Task: estimate the PET-MAD-S 1.6 (machine-learned potential) result for the (10-10) surface of Pt2Al3 [P-3m1] (3.6 Å film).
Answer: surface energy σ 2.06 J m⁻²

Task: estimate the PBE+D3(BJ) result for Cs2AgInCl6 double perovskite [No. 225].
Answer: mean atomic volume 29.0 A^3/atom
When it is measured, the volume is 28.68 Å³/atom (213 K, diffraction).